Computed values

Task: estimate the r²SCAN result for KO10Pb2Ta3 (#1).
Answer: computed smallest direct band-gap energy Eg,dir 3.56 eV

Q: What does HSEsol give for Cl4Cs2Mo (#123)?
A: The computed smallest direct band-gap energy Eg,dir is 3.14 eV, the density ρ is 3.30 g/cc and the decomposition energy (negative if stable) is 52 meV/atom.

Q: What does HSE06+D3 give for Bi2SeTe2 (#166)?
A: The computed smallest direct band-gap energy Eg,dir is 0.38 eV, the density ρ is 8.18 g/cc and the decomposition energy (negative if stable) is -11 meV/atom.
In experiments on it, the band gap is 0.3 eV and the density is 7.5 g/cm³ (kawazulite).

Task: estimate the GGA-PBE result for Ba2O6Ru (#225).
Answer: computed smallest direct band-gap energy Eg,dir 0.37 eV

Task: estimate the r2SCANh result for CuLiS (#67).
Answer: computed smallest direct band-gap energy Eg,dir 2.78 eV, density ρ 3.33 g/cc and decomposition energy (negative if stable) 15 meV/atom

Task: estimate the r2SCAN0 result for AlF6MgRb (#216).
Answer: computed smallest direct band-gap energy Eg,dir 11.19 eV and density ρ 3.65 g/cc

Task: estimate the r²SCAN result for LuSbO4 (I41/a).
Answer: computed smallest direct band-gap energy Eg,dir 3.05 eV

Q: What does r²SCAN give for Ni3(BO3)2 (Pnnm)?
A: The computed smallest direct band-gap energy Eg,dir is 2.54 eV.

Q: What does HSE give for BiLuO6Y2 (#146)?
A: The computed smallest direct band-gap energy Eg,dir is 4.38 eV, the density ρ is 7.42 g/cc and the decomposition energy (negative if stable) is 79 meV/atom.

Task: estimate the r²SCAN result for K2O9Os2 (#148).
Answer: computed smallest direct band-gap energy Eg,dir 1.76 eV

Q: What does HSE give for KPbO2F (P4/mbm)?
A: The computed smallest direct band-gap energy Eg,dir is 0.62 eV.

Q: What does HSE give for Cd3Se4Tl2 (#26)?
A: The computed smallest direct band-gap energy Eg,dir is 1.52 eV.

Q: What does HSE give for sperrylite (As2Pt)?
A: The computed smallest direct band-gap energy Eg,dir is 1.47 eV.

Q: What does HSE give for Ga4AlAs5 (I-4)?
A: The computed smallest direct band-gap energy Eg,dir is 1.66 eV.
In the lab, Al0.2Ga0.8As (alloy, F-43m) shows a band gap of 1.7 eV (film, host layers of quantum well solar cell).

Task: estimate the HSE result for Ba2NbO6Sc (#166).
Answer: computed smallest direct band-gap energy Eg,dir 3.78 eV

Task: estimate the HSE result for CaMnSb2Sr (#9).
Answer: computed smallest direct band-gap energy Eg,dir 1.36 eV and density ρ 4.54 g/cc

Q: What does r2SCAN+U+rVV10 give for Cl6FeNiRb2 (#123)?
A: The computed smallest direct band-gap energy Eg,dir is 2.15 eV.

Task: estimate the HSE result for BaSe3 (#113).
Answer: computed smallest direct band-gap energy Eg,dir 1.99 eV, density ρ 5.40 g/cc and decomposition energy (negative if stable) 0 meV/atom
When it is measured, the smallest direct gap is 1.7 eV (powder, optical absorption edge) and the density is 5.52 g/cm³ (BaS3 type, X-ray powder diffraction).

Q: What does HSEsol give for O6RbTa2Tl (#225)?
A: The computed smallest direct band-gap energy Eg,dir is 1.71 eV, the density ρ is 9.67 g/cc and the decomposition energy (negative if stable) is 63 meV/atom.

Q: What does HSE give for BeBr4Cu2 (#121)?
A: The computed smallest direct band-gap energy Eg,dir is 3.62 eV.

Task: estimate the GGA-PBE result for K3LiO6Pt2 (#12).
Answer: computed smallest direct band-gap energy Eg,dir 1.81 eV

Q: What does HSE give for KSi2O3F3 (F-43m)?
A: The computed smallest direct band-gap energy Eg,dir is 7.30 eV.

Task: estimate the HSE result for CsF6KPd2 (#225).
Answer: computed smallest direct band-gap energy Eg,dir 4.02 eV and density ρ 5.04 g/cc

Task: estimate the HSE result for Br2FHf (#12).
Answer: computed smallest direct band-gap energy Eg,dir 1.72 eV